PET-OMAD-S (machine-learned potential) predicts that Ti6AuTe2 (P-62m) has an energy of formation of -0.48 eV/atom.

PET-OMAD-S (machine-learned potential) gives YAlO₃ (yttrium monoaluminate) (P2₁/m) a volume of 13.3 Å³/atom. Measurements on YAlO3 (P63/mmc) find a volume of 12.34 Å³/atom (diffraction).